formula, symmetry, system, functional, remark, result, lab value
CaSr₃S₂O₂, Cmmm, -, r²SCAN, doubtful: the cell and its end members may not have kept one structure, energy relative to the composition-weighted average of Sr₃CaO₄ and Sr₃CaS₄ in their Cmmm forms 284.9 meV per atom, -
magnesium indium zirconium nitride (MgIn₂ZrN₄), I4̄2m, -, HSE12, -, stiffness matrix element C13 122.6 GPa; stiffness matrix element C33 184.4 GPa; stiffness matrix element C44 79.84 GPa; Poisson's ratio (Voigt–Reuss–Hill average) 0.329; longitudinal wave velocity of the polycrystalline aggregate 6.191 km/s; transverse elastic wave velocity in the polycrystal 3.124 km/s, -
RuPd3, Pm-3m, -, BEEF-vdW, -, stiffness matrix element C44 108.0 GPa; Poisson's ratio (Voigt–Reuss–Hill average) 0.305; longitudinal wave velocity of the polycrystalline aggregate 4.993 km/s; transverse elastic wave velocity in the polycrystal 2.646 km/s; θD from elastic constants 355.4 K, -
Zr₂Sc₂SiGe₃As₄, Fmm2, -, GGA-PBEsol, -, heat of formation -0.73 eV per atom, -
Ta-Ru-Rh-Al compound TaRuRhAl, I4̄m2, -, GGA-PBEsol, without LO-TO splitting, highest-frequency Γ mode without LO–TO splitting 307 cm⁻¹, -
monoclinic ZrO₂, -, at 10 GPa, HSE, -, calculated bandgap energy 5.78 eV, ZrO2 (P21/c) at ambient pressure: band gap 5.5 eV
BaMoSe4, I41/a, -, r²SCAN, -, hole effective mass (harmonic mean over directions) 1.006 m0, -
anatase TiO₂, I4₁/amd, -, GGA-PBEsol, doubtful: two programs disagree under PBEsol, κ_lat ⊥ c at 300 K 10.94 W/(m K); directionally averaged lattice thermal conductivity at 300 K without isotope scattering 9.485 W/(m K), "TiO2 (I41/amd): thermal conductivity 13.9 W/(m K) (film, 345 nm, in the basal plane, 295 K, beam-offset time-domain thermoreflectance)"
PoGa2Se4, I4/m, -, r2SCAN+D3(BJ), -, hole effective mass (harmonic mean over directions) 0.762 m0, -
Au-In-Sn compound AuInSn, F4̄3m, -, PET-OMAD-S (machine-learned potential), -, bulk modulus B 67 GPa, -
La-Ag-Zn-Al compound LaAgZnAl₂, Imm2, -, GGA-PBEsol, -, electronic DOS in a window of about ±0.2 eV centered on the Fermi energy 0.483 states/eV per atom; shear modulus (VRH average) 42.41 GPa; polycrystalline Young's modulus (Hill) 108.5 GPa; direction-averaged Drude plasma frequency 4.720 eV; direction-averaged ρλ 14.58 10⁻¹⁶ Ω m²; Poisson's ratio (Voigt–Reuss–Hill average) 0.279, -
BaCa4Mg, P4/mmm, -, GAM, -, volume per atom 41.7 Å³/atom, -
BeO, P42/mnm, +1.2% biaxial strain in the (100) plane, r²SCAN, -, lattice constant c 2.718 Å; density ρ 2.864 g/cm^3; mean nearest-neighbour distance 1.626 Å; shortest bond length from O to its first coordination sphere 1.626 Å; longest O bond length in the first coordination shell 1.687 Å; strain along the (100) plane normal -0.840 %, "unstrained BeO (P42/mnm): a = 4.75, c = 2.47 Å (diffraction); unstrained BeO (β, tetragonal, P42/mnm): density 2.69 g/cm³ (theoretical density, high-temperature phase)"
CdHgC4N4S4, I-4, -, r²SCAN, -, average ε∞ 3.424; orientationally averaged refractive index in the long-wavelength limit 1.850; optical birefringence (extraordinary minus ordinary) -0.208, "refractive index 1.7583 (single crystal, at 589.3 nm, along c, 293 K)"
perovskite ScGdO₃, -, +1% uniaxial deformation along [100], GGA-PBEsol, -, cell parameter a 5.773 Å; b lattice parameter 7.872 Å; lattice constant c 5.430 Å; density ρ 6.735 g/cm^3; mean nearest-neighbour distance 2.116 Å; shortest bond length from Sc to its first coordination sphere 2.078 Å, "ScGdO3 (Pnma): a = 5.745, b = 7.929, c = 5.481 Å (diffraction, on the paper's own axes); unstrained ScGdO3 (perovskite, Pnma): density 6.638 g/cm³ (from unit-cell volume)"
lanthanum gold indium germanide (LaAuInGe₂), I4̄m2, -, r²SCAN, -, density ρ 8.847 g/cm^3; mean nearest-neighbour distance 2.798 Å; cell parameter a 4.265 Å; lattice constant c 12.30 Å; mean In-site bond distance (CN = 4) 2.783 Å, -